When SnSi4C (Imm2) is calculated with PET-OMAD-S (machine-learned potential), the volume is 18 Å³/atom.
We ran r2SCAN on the Pd-Fe-Pt compound PdFe8Pt3 (P2/m, no. 10) and found that its net magnetic moment is 2.1 μB/atom.
When the bismuth niobium oxide BiNbO4 (Cmcm, no. 63) (in the BiVO4 lattice) is calculated with HSE06, the median energy of the optical transitions is 8.191 eV.
When Rb3KZn2Pb2 (Pm) (-2.25% biaxial strain in the (001) plane) is calculated with PET-OMAD-S (machine-learned potential), the energy relative to the unstrained cell is 1.545 meV/atom and the mean in-plane stress, positive in tension is -0.241 GPa.
When kotulskite (PdTe) is calculated with LDA, the density of states within about 0.2 eV of the Fermi level is 0.495 states/eV per atom and the mean Fermi velocity is 5.972 10⁵ m/s.
We ran TPSS on the Ta-Ru-Pd compound Ta3Ru3Pd2 (Pmmm, no. 47) (-2.25% equibiaxial strain in (100), other strain components zero) and found that its density of states within about 0.2 eV of the Fermi level is 0.706 states/eV per atom.
When Cd4MnS4Se (I-4, no. 82) (antiferromagnetic order between adjacent (110) planes) is calculated with HSE06, the calculated band gap is 2.1 eV.
When C14H20MnN2S10 (P-1) is calculated with rVV10 (remark: without LO-TO splitting), the highest zone-center phonon frequency is 3136 cm-1.
When Hf3Ti3CoSeS (P-6, no. 174) (+1.6% equibiaxial strain in (0001), other strain components zero) is calculated with HSE06, the calculated band gap is 0.0 eV.
We ran LDA on CaC2N2S2 (C2/c, no. 15) and found that its calculated band gap is 3.3 eV.
We ran PBEsol+DMFT on the Mn-Pt compound MnPt7 (I4/mmm, no. 139) (+1.5% strain applied along the [001] axis) and found that its largest lasting moment of a d shell in the paramagnet is 4.155 μB and its largest instantaneous moment of a d shell is 4.236 μB.
We ran PBEsol on Cs2Li4Ac2BiSb3 (Cm) (remark: doubtful) and found that its mean electron effective mass is 0.42 m_e.
When the platinum sulfide Pt4S (P-421c, no. 114) is calculated with PBEsol, the volume is 15 Å³/atom.
When the silver scandium sulfide AgScS2 (P3m1, no. 156) is calculated with PBEsol, the static dielectric constant is 18.
When the Mg-Pd-Ag compound MgPd2Ag (P4/mmm, no. 123) is calculated with HSE06, the lowest optical phonon at the zone centre (negative if imaginary) is 92.56 cm⁻¹.
When Cu2GeSTe2 (Imm2, no. 44) is calculated with PBEsol, the volume is 23 Å³/atom.
When Mg2NCl (P-6m2, no. 187) is calculated with rev-vdW-DF2, the density of states within about 0.4 eV of the Fermi level is 0.723 states/eV per atom.
When the lanthanum phosphide La2P (I4/mmm, no. 139) (-2.25% equibiaxial strain in (001), other strain components zero) is calculated with r2SCAN, the mean distance to the nearest neighbour is 3.077 Å, the shortest distance from La to its first shell of neighbours is 3.035 Å and the longest distance from La to its first shell of neighbours is 3.170 Å.
When RuCuCo (P3m1) is calculated with TM, the net magnetic moment is 0.5 μB/atom.
When the silver indium selenide AgInSe2 (R-3m, no. 166) is calculated with PET-MAD-S 1.6 (machine-learned potential), the volume is 22 Å³/atom. In the lab, AgInSe2 (I-42d) shows a volume of 27.00 Å³/atom (diffraction).
We ran r2SCAN+D3(BJ) on Hf2Sn3S4Se6 (P3m1, no. 156) (ε_biax = -1.5% in the (0001) plane) and found that its hole mass (harmonic mean over directions) is 0.284 m_e, its energy relative to the unstrained cell is 5.613 meV/atom and its mean in-plane stress, positive in tension is -2.438 GPa.
When the Ni-Co-Al compound NiCoAl2 (P4/mmm, no. 123) is calculated with LDA+SOC, the net magnetic moment is 0.0 μB/atom.
When As4Se2S3 (C2/c, no. 15) (-3.6% strain applied along the [100] axis) is calculated with r2SCAN+rVV10, the hole mass (harmonic mean over directions) is 0.378 m_e and the median energy of the optical transitions is 3.907 eV.
We ran HSE06 on InAl4P2As3 (Imm2, no. 44) and found that its calculated smallest direct gap is 1.672 eV.
When the Li-V-Os-Sn compound LiVOsSn (F-43m, no. 216) is calculated with HSE06, the volume is 15 Å³/atom.
When L12 TiPt3 (Pm-3m) (-1% uniaxial strain along [110]) is calculated with WC, the reflectance at 589 nm is 60.84 %, the refractive index at 589 nm is 5.436, the extinction coefficient at 589 nm is 3.756, the refractive index at 193 nm is 1.402 and the extinction coefficient at 193 nm is 1.849.
When C4H5N3O5 (P-1) (at 1 GPa) is calculated with PET-OMat-S+D3(BJ) (machine-learned potential), the volume is 9 Å³/atom. Experimentally, C4H5N3O5 (P-1) at ambient pressure has a volume of 9.84 Å³/atom (170 K, diffraction).
When the Hf-Fe-Ga compound HfFeGa2 (Cmcm, no. 63) is calculated with r2SCAN, the net magnetic moment is 0.4 μB/atom.
We ran PET-OMAD-S (machine-learned potential) on CaMg2BN3 (I4/mmm) (remark: without LO-TO splitting) and found that its highest zone-center phonon frequency is 1734 cm-1.
We ran BEEF-vdW on the Ru-Al compound Ru2Al3 (I4/mmm, no. 139) (external pressure of 2.5 GPa) and found that its density of states within about 0.2 eV of the Fermi level is 0.258 states/eV per atom.
When In9Al3O2 (P-3m1) is calculated with BEEF-vdW, the density of states within about 0.4 eV of the Fermi level is 0.389 states/eV per atom.
We ran evGW@r2SCAN on CSe2 (Pbcn) and found that its calculated smallest direct gap is 5.281 eV.